Simulation summary

We ran hybrid DFT (HSE06) on orthorhombic O₄SbSc [Cmmm, orthorhombic] (-2% biaxial strain in the (010) plane) and found that its computed minimum direct band gap is 3.844 eV.

In experiments on unstrained LiAlSe2 (Pna21), the band gap is 3.6 eV (powder, optical band gap). We ran B1WC on LiAlSe2 [P-3m1] (on the lattice of LiAlS2) and found that its computed minimum direct band gap is 3.764 eV.

We ran hybrid DFT (HSE06) on NaAlSe2 [C2/c] (+1.6% biaxial strain in the (001) plane) and found that its computed minimum direct band gap is 3.599 eV.

When monoclinic Ca₃GeO₈Sr₃ [C2/m, monoclinic] (+3% biaxial strain in the (001) plane) is calculated with DFT-PBEsol, the computed minimum direct band gap is 2.095 eV.

We ran DD-PBE0 on orthorhombic BeS₂Se₂Zn₃ [Cmm2, orthorhombic] (+1% biaxial strain in the (001) plane, other dimensions held) and found that its computed minimum direct band gap is 3.297 eV.

We ran hybrid DFT (HSE06) on trigonal Ge₆SSeTe₄ [P3m1, trigonal] (-1% biaxial strain in the (0001) plane) and found that its computed minimum direct band gap is 0.959 eV.

When trigonal zinc bromide ZnBr₂ [P3̄m1, trigonal] is calculated with DD-r2SCANH, the computed minimum direct band gap is 5.823 eV.

When rhombohedral platinum lead fluoride PtPbF₆ [R3̄, rhombohedral] is calculated with hybrid DFT (HSE06), the computed minimum direct band gap is 4.491 eV and the direction-averaged hole mass mh (harmonic mean) is 2.756 m_0.

We ran HISS on rhombohedral indium gallium aluminum antimonide InGa₃AlSb₅ [R3m, rhombohedral] and found that its computed minimum direct band gap is 0.702 eV.

We ran DFT (r2SCAN) on rhombohedral F [R3̄m, rhombohedral] (at 3 GPa) and found that its computed minimum direct band gap is 2.974 eV.

As measured, WO3 (P21/c) has a smallest direct gap of 3.5 eV (direct optical gap, photoelectrochemical). We ran hybrid DFT (HSE06) on WO3 [Im-3] (remark: doubtful) and found that its computed minimum direct band gap is 1.744 eV.

When CdI2 (P63mc) is measured, the smallest direct gap is 3.8 eV (at an unstated temperature, by optical reflectivity, on a single crystal). We ran HSEsol on 2H-CdI2 [P-3m1] and found that its computed minimum direct band gap is 3.458 eV.

We ran hybrid DFT (HSE06) on LiLu2AuO2Te2 [P-4m2] and found that its computed minimum direct band gap is 1.729 eV.

When cubic AtClH₈N₂ [F4̄3m, cubic] (at 6 GPa) is calculated with r2SCAN+D3(BJ), the computed minimum direct band gap is 4.942 eV.

We ran r2SCANh on Ca5MgSSe5 [Cm] and found that its computed minimum direct band gap is 3.862 eV.

When trigonal PtS₃Se₃Sn₂ [P3m1, trigonal] is calculated with DD-r2SCANH, the computed minimum direct band gap is 2.018 eV.

When trigonal Cd₂MgS₂Te [P3m1, trigonal] (+1.5% biaxial strain in the (0001) plane) is calculated with GLLB-SC, the computed minimum direct band gap is 1.091 eV.

When BeGeN2 (Pmc21) is measured, the band gap is 4.9 eV (powder, diffuse reflectance). We ran LC-ωPBE+SOC on chalcopyrite BeGeN₂ and found that its computed minimum direct band gap is 9.736 eV.

When monoclinic Al₂Cs₂P₂S [C2/m, monoclinic] is calculated with TM, the computed minimum direct band gap is 2.008 eV.

When Ag2Ga2S3Se [C2] is calculated with r2SCAN+rVV10, the computed minimum direct band gap is 1.303 eV.

When tetragonal silver copper titanium telluride Ag₂Cu₂TiTe₄ [I4̄2m, tetragonal] (-0.75% biaxial strain in the (001) plane) is calculated with hybrid DFT (HSE06), the computed minimum direct band gap is 1.787 eV, the ΔE vs. the undeformed cell is 0.538 meV atom⁻¹ and the mean in-plane stress (negative in compression) is -0.427 GPa.

We ran DFT (LDA) on monoclinic cesium tin zinc telluride Cs₂SnZn₂Te₄ [C2/m, monoclinic] and found that its computed minimum direct band gap is 0.843 eV.

We ran DD-RSH-CAM on tetragonal H₂NNa [P4̄2₁m, tetragonal] (-0.5% biaxial strain in the (001) plane) and found that its computed minimum direct band gap is 6.133 eV.

When monoclinic scandium indium gallium nitride Sc₂InGaN₄ [Pm, monoclinic] (on the lattice of Sc2InAlN4) is calculated with MS2, the computed minimum direct band gap is 1.786 eV.